First-principles data

Task: estimate the hybrid DFT (HSE06) result for rhombohedral SnGe3Se2Te2 (space group R3m, No. 160).
Answer: calculated energy gap 0.68 eV

Task: estimate the DFT (PBEsol) result for L21 FeNi2Ga (tetrahedral spin order).
Answer: calculated energy gap 0.00 eV

Q: What does hybrid DFT (HSE06) give for cubic KCaHgSb (space group P-43m, No. 215) (in the KBaHgSb lattice)?
A: The calculated energy gap is 1.32 eV.

Task: estimate the DFT (r2SCAN) result for monoclinic Ca2IrZnO6 (space group C2/m, No. 12).
Answer: calculated energy gap 0.23 eV

Task: estimate the hybrid DFT (HSE06) result for BaLuAgS3 (space group Cmcm) (-0.5% biaxial strain in the (001) plane).
Answer: calculated energy gap 2.53 eV

Q: What does TASK give for Cu3AgGa2Al2Te8 (space group C2) (+0.8% biaxial strain in the (001) plane)?
A: The calculated energy gap is 0.72 eV.

Task: estimate the hybrid DFT (HSE06) result for MoSi2 (space group P6422) (on the lattice of TaSi2).
Answer: calculated energy gap 0.57 eV

Task: estimate the hybrid DFT (HSE06) result for monoclinic TaMo2S4 (space group C2/m, No. 12).
Answer: calculated energy gap 0.00 eV

Task: estimate the hybrid DFT (HSE06) result for rhombohedral In2Al5Sb6As (space group R3m, No. 160) (-4.5% biaxial strain parallel to (0001), zero out-of-plane strain).
Answer: calculated energy gap 0.74 eV

Task: estimate the PBEsol+DMFT result for rhombohedral TlFeF6 (space group R-3, No. 148).
Answer: calculated energy gap 4.12 eV

Q: What does r2SCAN+SOC give for monoclinic Cu4SiGeTe6 (space group Cm, No. 8)?
A: The calculated energy gap is 0.00 eV.

Task: estimate the DFT (PBEsol) result for V2AlB2 (space group Cmmm) (on the lattice of Mn2AlB2).
Answer: calculated energy gap 0.00 eV

Q: What does GLLB-SC give for monoclinic Ca2BiNbO6 (space group C2/m, No. 12)?
A: The calculated energy gap is 3.60 eV.

Q: What does r2SCAN+rVV10 give for tetragonal La2RhIn4Ge2 (space group I4/mmm, No. 139)?
A: The calculated energy gap is 0.00 eV.

Task: estimate the DFT-LDA result for orthorhombic Ti2VSi3 (space group Amm2, No. 38).
Answer: calculated energy gap 0.00 eV

Q: What does mBEEF give for hexagonal HfZr3Pb2As2 (space group P-6m2, No. 187)?
A: The calculated energy gap is 0.00 eV.

Q: What does DFT (r2SCAN) give for LaHgSbS (space group R-3m) (-3.6% biaxial strain in the (0001) plane, other dimensions held)?
A: The calculated energy gap is 0.16 eV.

Q: What does hybrid DFT (HSE06) give for TiNiGe half-Heusler (uniaxial ε_[111] = +2.4%, ε⊥ = 0)?
A: The calculated energy gap is 0.78 eV.

Q: What does hybrid DFT (HSE06) give for monoclinic Ba2IrO4 (space group P2/m, No. 10) (remark: doubtful)?
A: The calculated energy gap is 1.09 eV.
Experiment gives Ba2IrO4 (I4/mmm) a band gap of 0.11 eV (film, 295 K, optical absorption edge).

Q: What does WC give for trigonal NbWCN (space group P3m1, No. 156) (under an applied pressure of 9 GPa)?
A: The calculated energy gap is 0.00 eV.

Q: What does DFT-LDA give for LiCrTe2 (space group P-3m1) (spins up-up-down) (remark: doubtful: the gap is so narrow that the bands may be crossed or inverted)?
A: The calculated energy gap is 0.02 eV.

Task: estimate the DFT (PBEsol) result for V (space group Fm-3m).
Answer: calculated energy gap 0.00 eV
When V (phase not stated) is measured, the band gap is 0 eV (metallic, no gap).

Q: What does DFT (r2SCAN) give for monoclinic NiPd5In4 (space group C2/m, No. 12)?
A: The calculated energy gap is 0.00 eV.

Task: estimate the DFT (r2SCAN) result for trigonal MgHg3Se2Te2 (space group P3m1, No. 156).
Answer: calculated energy gap 0.00 eV